Simulation summary

| compound | space group | system | experimental value | theory | calculated lowest direct bandgap [eV] |
|---|---|---|---|---|---|
| T2-MgAl2C2 | - | +2.4% (0001) biaxial strain | - | HSE06@PBE | 3.673 |
| zincite (ZnO) | - | - | band gap 3.37 eV (powder, 10 K, photoluminescence) | GW (G0W0 from PBEsol) | 1.880 |
| BaSrTi2O6 (barium strontium titanium oxide) | No. 123 | - | BaSrTi2O6 (alloy, Pm-3m): smallest direct gap 3.96 eV (film, optical transmittance) | DFT-r2SCAN | 2.397 |
| SnC (tin carbide) | No. 186 | - | - | HSE06@PBE | 1.771 |